Computed values

DFT-PBE run on Ni7PdGe4Si4 [Pm, no. 6], ε_biax = +1.5% in the (001) plane finished: calculated Eg = 0.0 eV
hybrid DFT (HSE06) run on cubic perovskite SnPbO3, 4 GPa, initial space group Pm-3m finished: calculated Eg = 3.5 eV; vs observed: SnPbO3 (Fd-3m) at ambient pressure: band gap = 2.8 eV (powder, UV-vis diffuse reflectance)
DFT-PBE run on Ge3SiO8 [P2/m, no. 10] finished: calculated Eg = 1.6 eV
hybrid DFT (HSE06) run on Mg2AsCl [R3m, no. 160] finished: calculated Eg = 0.7 eV
DFT-PBEsol run on PbSn3Ge4Si4 [Cm, no. 8], +0.5% strain applied along the [010] axis finished: calculated Eg = 0.0 eV
rev-vdW-DF2 run on MoWO6 [Amm2, no. 38], ε_biax = -1.5% in the (001) plane finished: calculated Eg = 0.1 eV
HSE06@PBE run on spinel Sn3N4 finished: calculated Eg = 1.6 eV; vs observed: band gap = 1.55 eV (γ, spinel)
DFT-PBE run on Ta2O5 [Cmmm] finished: calculated Eg = 2.2 eV; vs observed: Ta2O5 (Amm2): band gap = 4.0 eV (powder, diffuse reflectance)
DFT (LDA) run on B2NAs [Cm, no. 8], at the lattice parameters of B2NP finished: calculated Eg = 0.0 eV
DFT (LDA) run on W2S3Se [Cm] finished: calculated Eg = 0.8 eV
DFT (r2SCAN) run on SnZnNa2O4 [C2221, no. 20], at the lattice parameters of Na2ZnGeO4 finished: calculated Eg = 2.4 eV
DFT-PBEsol run on Hg5ZnTe6 [P31m, no. 157] finished: calculated Eg = 0.0 eV
HSE06@PBE run on Y2Se3 [Pnma, no. 62] finished: calculated Eg = 1.2 eV
DFT-PBE run on CaZnNI [R3m] finished: calculated Eg = 0.2 eV
PBE+D3(BJ) run on ReMo3S8 [P-6m2, no. 187], +1% strain applied along the [11-20] axis finished: calculated Eg = 0.0 eV
GW (G0W0@PBEsol) run on AlInPSb [Pmm2, no. 25] finished: calculated Eg = 0.6 eV
DFT (r2SCAN) run on SnSiO4 [C2, no. 5], at 3 GPa finished: calculated Eg = 3.6 eV
DFT-PBEsol run on SnGe2Te3 [P4/mmm, no. 123], at 6 GPa finished: calculated Eg = 0.0 eV
PBE0@PBE run on ZnCdSe2 [P3m1, no. 156], +1.5% [0001] uniaxial strain, lateral dimensions fixed finished: calculated Eg = 2.2 eV; vs observed: unstrained ZnCdSe2 (alloy, F-43m): band gap = 2.1 eV (experimental value quoted from Adachi's 2009 compilation)
DFT (LDA) run on MoZr3N2 [Imm2, no. 44] finished: calculated Eg = 0.0 eV
DFT (r2SCAN) run on W3Ge2Si4 [Cm] finished: calculated Eg = 0.0 eV
HSE06@PBE run on GaInY2O6 [R3, no. 146] finished: calculated Eg = 4.5 eV
DFT-PBEsol run on PbZrBa2O6 [P4/mmm, no. 123] finished: calculated Eg = 0.6 eV
GW (G0W0@PBE) run on AlGaIn2N4 [P3m1, no. 156] finished: calculated Eg = 1.1 eV